Compound, Space group, Case, Method, Atomic volume [Å³ per atom], measured
Sm6ReO12, #148, -, DFT-r2SCAN, 14, -
NiV2O6, Pmc21, -, r²SCAN+U, 12, NiV2O6 (P-1): volume 10.88 Å³/atom (diffraction)
BeMoO4, #82, -, DFT-r2SCAN, 19, -
Pa2Sc6C7, #225, -, DFT-r2SCAN, 15, -
NiIn2, #140, -, DFT-r2SCAN, 19, -
CdGe3O7, P-1, -, DFT-r2SCAN, 11, -
Ca3TeO6, #33, treated as non-magnetic, r²SCAN+rVV10, 14, -
Mg3Al2N4, C2/c, -, DFT-HSE06, 11, -